Calculated properties

We ran PBE+U on Ca4VO6 [R-3c] and found that its atomic volume is 12.8 Å³ per atom.
We ran DFT-PBE on spinel magnesium thioaluminate and found that its atomic volume is 19.2 Å³ per atom. Experiment gives MgAl2S4 (Pnma) a volume of 19.10 Å³/atom (diffraction).
We ran DFT-PBEsol on Bi2SnMg [R3m] and found that its atomic volume is 30.7 Å³ per atom.
When Mg<sub>2</sub>PdZn [#123] (-1% [110] uniaxial strain) is calculated with DFT-PBE, the atomic volume is 16.9 Å³ per atom.
When GaBPSb [#156] is calculated with DFT (LDA), the atomic volume is 18.6 Å³ per atom.
When Ba<sub>2</sub>ZrSnO<sub>6</sub> [#123] is calculated with DFT-PBEsol, the atomic volume is 14.3 Å³ per atom.
We ran MACE-MPA-0 (machine-learned potential) on AuCa2N [Fm-3m] and found that its atomic volume is 20.0 Å³ per atom. As measured, AuCa2N (Cmcm) has a volume of 19.89 Å³/atom (diffraction).
When Cd2SeTe [P3m1] is calculated with MACE-MPA-0 (machine-learned potential), the atomic volume is 33.5 Å³ per atom.
When vanadium(II) selenide [#166] is calculated with DFT-PBE, the atomic volume is 18.3 Å³ per atom. Measurements on VSe (P63/mmc) find a volume of 16.59 Å³/atom (diffraction).
We ran EAM (force field) on TiW [#221] ((001)-plane biaxial strain: -0.5%) and found that its atomic volume is 16.5 Å³ per atom.
When HfAl [#123] is calculated with DFT-PBEsol, the atomic volume is 18.3 Å³ per atom.
When Y<sub>2</sub>ScAlO<sub>6</sub> [#123] is calculated with DFT-PBEsol, the atomic volume is 11.2 Å³ per atom.
We ran PET-OMAD-S (machine-learned potential) on SiSn [Cm] and found that its atomic volume is 26.7 Å³ per atom.
When In<sub>3</sub>PAsSb [#8] ((001)-plane biaxial strain: +2.25%) is calculated with r2SCAN+D3(BJ), the atomic volume is 29.8 Å³ per atom.
We ran DFT-PBEsol on Mg<sub>3</sub>Hf<sub>2</sub>O<sub>7</sub> [#36] ((001)-plane biaxial strain: +1.5%) and found that its atomic volume is 11.4 Å³ per atom.
When AgGaSSe [Pm] (-0.75% biaxial strain in the (010) plane) is calculated with PBE+D3(BJ), the atomic volume is 18.8 Å³ per atom.
When copper is calculated with PET-OMat-S (machine-learned potential), the atomic volume is 11.8 Å³ per atom. Experimentally, it has a volume of 11.58 Å³/atom (diffraction).
When WC-type NbN [P-6m2] (+1% uniaxial strain along [0001]) is calculated with WC, the atomic volume is 10.8 Å³ per atom. When unstrained NbN (P-6m2) is measured, the volume is 10.44 Å³/atom (diffraction).
We ran DFT-PBE on Sn<sub>2</sub>SeTe [#166] and found that its atomic volume is 30.3 Å³ per atom.
When NbOs2Al [Fm-3m] is calculated with DFT-PBEsol, the atomic volume is 14.6 Å³ per atom.
We ran DFT-PBE on In4Ga3As7 [R3m] (R3m order with 14% unlike pairs) and found that its atomic volume is 27.1 Å³ per atom.
When lanthanum aluminium oxide [#74] ((001)-plane biaxial strain: +3.6%) is calculated with MACE-MPA-0+D3(BJ) (machine-learned potential), the atomic volume is 11.5 Å³ per atom. As measured, unstrained LaAlO3 (Pm-3m) has a volume of 11.11 Å³/atom (diffraction).
We ran DFT-PBEsol on GaAlN<sub>2</sub> [#187] and found that its atomic volume is 10.5 Å³ per atom.
When TiNbC<sub>2</sub> [#123] is calculated with DFT-PBE, the atomic volume is 10.8 Å³ per atom.
When rutile titanium(IV) oxide [#136] is calculated with PW91, the atomic volume is 10.6 Å³ per atom. In the lab, it shows a volume of 10.40 Å³/atom (diffraction).
When HfNbGe<sub>2</sub>Si<sub>2</sub> [#5] is calculated with DFT-PBE, the atomic volume is 16.3 Å³ per atom.
When CdZnSeTe [#6] ((001)-plane biaxial strain: +1%) is calculated with DFT-PBE, the atomic volume is 29.9 Å³ per atom.
We ran PET-OMat-S (machine-learned potential) on Li<sub>2</sub>VSe<sub>2</sub> [#42] and found that its atomic volume is 20.6 Å³ per atom.
We ran MACE-MPA-0 (machine-learned potential) on Ti<sub>2</sub>Ga [#194] and found that its atomic volume is 16.3 Å³ per atom. As measured, it has a volume of 16.15 Å³/atom (diffraction).
We ran DFT (LDA) on Zn3Se2Te [Imm2] and found that its atomic volume is 23.6 Å³ per atom.
We ran AM05 on Pb<sub>2</sub>BiNbO<sub>6</sub> [#38] and found that its atomic volume is 17.3 Å³ per atom.
When TiMoAl4 [P2/c] is calculated with MACE-MPA-0 (machine-learned potential), the atomic volume is 15.4 Å³ per atom.